Within PBE+D3(BJ), Cl(Se) (next to 3 Nb) in trigonal NbWSe2Te2 (P3m1) (1 in 8) is found to have a unit-cell parameter a of 3.443 Å, a length of lattice vector c of 13.22 Å, a mean distance between the dopant and its 3 nearest neighbours of 2.584 Å and an atomic volume change ΔΩ/Ω0 of -0.364 %.

Within DFT (r2SCAN), O(B) (site 3 of 3) in omega-WB2 (4.17% O) is found to have a density of states within about 0.4 eV of the Fermi energy of 0.288 states/eV per atom.

The (11-20) surface of w-BN (P63mc) (6.4 Å film) was studied in DFT (PBE), where its valence band maximum below the vacuum level equals 6.5 eV.

Within DFT (PBEsol), tetragonal TiTaRu2 (P4/mmm) is found to have a formation energy from the elements of -0.5 eV/atom.

Within PET-OMat-S (machine-learned potential), Cs substituting for Sr in SrGaAlTe4 (I222) (1 in 4) is found to have an energy of substitution of 1.7 eV.

A nanosheet of Sb4S3SeTe2 was studied in DFT (r2SCAN) (remark: doubtful), where its valence band maximum below the vacuum level equals 5.3 eV.

Within RPBE, the (11-20) surface of wurtzite CuCl (P63mc) (9.3 Å film) is found to have a valence band maximum below the vacuum level of 5.1 eV.

A (100) slab of MnP-type ZrTe (11.1 Å film) was studied in DFT (PBE), where its vacuum work function equals 4.5 eV.

Within WC, vanadium replacing Mo in orthorhombic WMoO6 (Amm2) (1 in 4) (remark: doubtful: it includes the strain energy of another functional's geometry) is found to have an energy of substitution of 0.5 eV.

Within HSE06@PBE, the (11-20) surface of Ga2AlP3 (P3m1) (3.8 Å film) is found to have an electron affinity χ of 3.5 eV.

triclinic Si (P-1) was studied in DFT (PBEsol), where its unit-cell parameter a equals 3.843 Å, its unit cell dimension b equals 6.327 Å and its length of lattice vector c equals 7.165 Å.

A (110) slab of tetragonal TiHfCN (P4/mmm) (6.7 Å film) was studied in DFT (r2SCAN), where its calculated band-gap energy equals 0.0 eV.

Within DFT (PBE), H(i)^0 in monoclinic In3Cu5O4 (P2) (24-atom cell) is found to have a density of states within about 0.4 eV of the Fermi energy of 0.141 states/eV per atom.

Within PW91, O(F) in wurtzite LiF (1 in 18) is found to have a calculated maximum gap around the Fermi energy of 5.114 eV and a calculated E_LUMO − E_HOMO of 0.964 eV. Experiment gives undoped LiF (Fm-3m) a band gap of 13.6 eV (direct, at zone centre).

triclinic Sb4Se3Te3 (P-1) was studied in PBE+D3(BJ), where its unit-cell parameter a equals 4.154 Å, its unit cell dimension b equals 7.185 Å and its length of lattice vector c equals 9.929 Å.

Within hybrid DFT (HSE06), the (110) surface of chalcopyrite CuInS2 (I-42d) (7.9 Å film) is found to have a calculated lowest direct bandgap of 1.671 eV. Experimentally, bulk CuInS2 (chalcopyrite, I-42d) has a band gap of 1.55 eV (single crystal, optical absorption).

A (001) slab of orthorhombic Nb2CN (Pmmn) (18.8 Å film) was studied in DFT (r2SCAN) (remark: doubtful: it includes the strain energy of another functional's geometry), where its surface energy σ equals 1.9 J m⁻².

tetragonal Ti2TaWN2 (P4mm) was studied in DFT (PBEsol), where its unit-cell parameter a equals 3.052 Å and its length of lattice vector c equals 7.752 Å.

Within DFT (PBE), orthorhombic HgZn4Se4Te (Imm2) is found to have a formation energy from the elements of -0.5 eV/atom.

Within hybrid DFT (HSE06), N(O) (site 1 of 2) in orthorhombic SnSiO4 (C222_1) (1 in 16) (remark: doubtful) is found to have a calculated maximum gap around the Fermi energy of 3.128 eV.

Within DFT (PBE), the (100) surface of PtNiSi2 (Pmn21) (5.2 Å film) is found to have a surface energy σ of 1.6 J m⁻².

A (11-20) slab of rhombohedral Sn5C4Ge (R3m) (3.7 Å film) was studied in r²SCAN+D3(BJ)+SOC, where its valence band maximum below the vacuum level equals 5.0 eV.

NaAg2CuI4 (P-42m) was studied in DFT (PBE), where its electron band mass equals 0.21 m_e.

Na6MnCl8 (Fm-3m) was studied in DFT-LDA, where its calculated band-gap energy equals 2.0 eV.

rhombohedral Pt4BiSb7 (R3) was studied in vdW-DF-cx (remark: doubtful: it includes the strain energy of another functional's geometry), where its energy relative to the composition-weighted average of PtBi2 and PtSb2 in their Pa-3 forms equals 6.200 meV/atom.

A (11-20) slab of L11 NiCu (R-3m) (7.4 Å film) was studied in DFT-LDA, where its density of states within about 0.2 eV of the Fermi energy equals 1.208 states/eV per atom.

monoclinic Zr3WCoRuSi3 (Pm) was studied in rSCAN, where its density of states within about 0.4 eV of the Fermi energy equals 0.450 states/eV per atom.

The (110) surface of RhTaO4 (I41md) (7.1 Å film) was studied in HSE06@PBE, where its calculated band-gap energy equals 2.1 eV.

1T-HfS2 (P-3m1) was studied in DFT-LDA (remark: doubtful: it includes the strain energy of another functional's geometry), where its formation energy from the elements equals -1.7 eV/atom.

I substituting for Se (next to 3 Cd and 1 Zn) in CdZnSe2 (P3m1) (1 in 18) was studied in DFT (PBE), where its energy of substitution equals 1.2 eV.

Within DFT (PBEsol), rhombohedral InAlS3 (R32) is found to have a formation energy from the elements of -0.8 eV/atom.

Within DFT-LDA, a (11-20) slab of rhombohedral GaAlO3 (R3c) (9.9 Å film) is found to have a calculated lowest direct bandgap of 2.070 eV. Experiment gives GaAlO3 (alloy, R-3c) a band gap of 6.45 eV (film, XPS energy-loss onset).